Simulation summary

Within r²SCAN0, rock-salt MgS (space group No. 225) is found to have a unit-cell parameter a of 5.189 Å. In experiments on it, a = 5.2 Å (298 K, X-ray powder diffraction). Within LAK, RbSb (space group P212121) is found to have a unit-cell parameter a of 7.312 Å, a unit-cell parameter b of 7.559 Å and a lattice parameter c of 12.999 Å. In the lab, it shows a = 7.197, b = 7.315, c = 12.815 Å (diffraction, on the paper's own axes). the strontium magnesium fluoride SrMgF$_4$ (space group No. 4) was studied in GGA-PBEsol, where its unit-cell parameter a equals 7.506 Å, its unit-cell parameter b equals 16.865 Å, its lattice parameter c equals 7.782 Å and its interaxial angle β equals 104.91 deg. the neodymium scandium oxide NdScO$_3$ (space group No. 62) was studied in optB86b-vdW, where its unit-cell parameter a equals 5.799 Å, its unit-cell parameter b equals 8.007 Å and its lattice parameter c equals 5.573 Å. As measured, NdScO3 (Pnma) has a = 5.777, b = 8.005, c = 5.577 Å (diffraction, on the paper's own axes). Within revPBE+D3, zircon-type YbVO$_4$ is found to have a unit-cell parameter a of 7.089 Å and a lattice parameter c of 6.275 Å. Experiment gives it a = 7.034, c = 6.243 Å (tetragonal). Within r²SCAN0, Nb$_5$Ga$_3$ intermetallic (space group No. 140) is found to have a unit-cell parameter a of 10.291 Å and a lattice parameter c of 5.021 Å. Measurements on it find a = 10.306, c = 5.07 Å (W5Si3 type). the indium bromide InBr$_3$ (space group No. 12) was studied in MS2, where its unit-cell parameter a equals 6.816 Å, its unit-cell parameter b equals 11.798 Å, its lattice parameter c equals 7.075 Å and its interaxial angle β equals 107.90 deg. Experiment gives it a = 6.646, b = 11.641, c = 6.633 Å (diffraction, on the paper's own axes). Within OFR2, hexagonal Mn5Si3 (space group P63/mcm) is found to have a unit-cell parameter a of 6.845 Å and a lattice parameter c of 4.740 Å. When it is measured, a = 6.898, c = 4.802 Å (hexagonal D8_8). columbite-type NiNb$_2$O$_6$ was studied in GGA-PBEsol, where its unit-cell parameter a equals 13.929 Å, its unit-cell parameter b equals 5.649 Å and its lattice parameter c equals 4.996 Å. Experimentally, NiNb2O6 (Pbcn) has a = 14.022, b = 5.675, c = 5.015 Å (diffraction, on the paper's own axes). Within revTPSS, the sodium titanium oxide Na$_2$Ti$_6$O$_{13}$ (space group No. 12) is found to have a unit-cell parameter a of 15.176 Å, a unit-cell parameter b of 3.761 Å, a lattice parameter c of 9.196 Å and an interaxial angle β of 98.80 deg. α-Mn$_3$O$_4$ was studied in r²SCAN+D3 (remark: D3 may have made this false), where its unit-cell parameter a equals 5.733 Å and its lattice parameter c equals 9.385 Å. When it is measured, a = 5.75, c = 9.42 Å (tetragonal). Within AM05, the lutetium germanide Lu$_5$Ge$_3$ (space group No. 193) is found to have a unit-cell parameter a of 8.201 Å and a lattice parameter c of 6.120 Å. As measured, Lu5Ge3 (P63/mcm) has a = 8.24, c = 6.17 Å (hexagonal). Within optB88-vdW, ErPO4 (space group I41/amd) is found to have a unit-cell parameter a of 6.860 Å and a lattice parameter c of 6.023 Å. When it is measured, a = 6.863, c = 6.007 Å (zircon). AlOCl (space group Pmmn) was studied in r²SCAN, where its unit-cell parameter a equals 3.143 Å and its lattice parameter c equals 8.046 Å. Measurements on it find a = 3.61, b = 3.62, c = 7.67 Å (diffraction, on the paper's own axes). inverse spinel CuFe$_2$O$_4$ (space group No. 74) was studied in HSE06+D3 (remark: D3 may have made this false), where its unit-cell parameter a equals 5.774 Å, its unit-cell parameter b equals 5.730 Å and its lattice parameter c equals 8.749 Å. Within LAK, chalcostibite CuSbS$_2$ (space group No. 62) is found to have a unit-cell parameter a of 6.206 Å, a unit-cell parameter b of 3.859 Å and a lattice parameter c of 15.438 Å. Experiment gives CuSbS2 (Pnma) a = 6.016, b = 3.797, c = 14.499 Å (powder XRD, on the paper's own axes). Within vdW-DF-cx, cubic Laves phase LaRu$_2$ is found to have a unit-cell parameter a of 7.614 Å. Experimentally, it has a = 7.702 Å (experimental value quoted from Compton and Matthias). Within LAK, the potassium gadolinium fluoride K$_3$GdF$_6$ (space group No. 14) is found to have a unit-cell parameter a of 6.311 Å, a unit-cell parameter b of 6.594 Å, a lattice parameter c of 10.695 Å and an interaxial angle β of 123.69 deg. Measurements on it find a = 6.376, b = 6.592 Å (single crystal, single-crystal X-ray diffraction, on the paper's own axes). NbAu$_2$ intermetallic (space group No. 191) was studied in revPBE+D3, where its unit-cell parameter a equals 4.606 Å and its lattice parameter c equals 2.715 Å. In experiments on it, a = 4.63, c = 2.73 Å (diffraction). the zinc telluride ZnTe was studied in HSEsol, where its unit-cell parameter a equals 6.074 Å. When it is measured, a = 6.103 Å (cubic). Within B3LYP, the zinc indium sulfide Zn$_3$In$_2$S$_6$ (space group No. 156) is found to have a unit-cell parameter a of 3.948 Å and a lattice parameter c of 18.646 Å. Measurements on Zn3In2S6 (P3m1) find a = 3.87, c = 18.9 Å (X-ray diffraction). Within HSEsol, cubic Sc2O3 (space group Ia-3) is found to have a unit-cell parameter a of 9.752 Å. Measurements on it find a = 9.835 Å (296 K, diffraction). B20 PtAl (space group P213) was studied in r²SCAN-L, where its unit-cell parameter a equals 4.900 Å. In experiments on it, a = 4.863 Å (FeSi type, powder XRD with LaB6 standard). Within r²SCAN0, MgCu2-type TmPt$_2$ is found to have a unit-cell parameter a of 7.552 Å. As measured, it has a = 7.556 Å (MgCu2 type (C15)). Within B3LYP, Rh2O3 (space group R-3c) is found to have a unit-cell parameter a of 5.174 Å and a lattice parameter c of 14.013 Å. As measured, it has a = 5.108, c = 13.87 Å (corundum, low-temperature modification). the barium silver tin sulfide BaAg$_2$SnS$_4$ (space group No. 23) was studied in vdW-DF-cx, where its unit-cell parameter a equals 6.813 Å, its unit-cell parameter b equals 7.136 Å and its lattice parameter c equals 8.021 Å. As measured, it has a = 6.885, b = 7.122, c = 8.136 Å (single crystal, single-crystal X-ray diffraction, on the paper's own axes). Within r²SCAN+D4, Na$_2$ZnGe$_2$S$_6$ (space group No. 9) is found to have a unit-cell parameter a of 7.227 Å, a unit-cell parameter b of 12.322 Å, a lattice parameter c of 11.455 Å and an interaxial angle β of 100.10 deg. NaAsSe$_2$ (space group No. 61) was studied in BEEF-vdW, where its unit-cell parameter a equals 5.978 Å, its unit-cell parameter b equals 24.880 Å and its lattice parameter c equals 12.177 Å. As measured, it has a = 5.83, b = 24.27, c = 11.82 Å (diffraction, on the paper's own axes). Within HSE, Ir2S3 (space group Pbcn) is found to have a unit-cell parameter a of 8.447 Å, a unit-cell parameter b of 5.998 Å and a lattice parameter c of 6.140 Å. Within HSEsol, CaAlSiN3 (space group Cc) is found to have a unit-cell parameter a of 9.806 Å, a unit-cell parameter b of 5.619 Å, a lattice parameter c of 5.006 Å and an interaxial angle β of 90.13 deg. PbBiO2Cl (space group Cmcm) was studied in r²SCAN, where its unit-cell parameter a equals 5.649 Å, its unit-cell parameter b equals 12.501 Å and its lattice parameter c equals 5.592 Å. In experiments on it, a = 5.627, b = 12.425, c = 5.575 Å (diffraction, on the paper's own axes). the cesium silver fluoride Cs$_2$AgF$_4$ (space group No. 64) was studied in GGA-PBEsol, where its unit-cell parameter a equals 14.210 Å, its unit-cell parameter b equals 6.391 Å and its lattice parameter c equals 6.389 Å.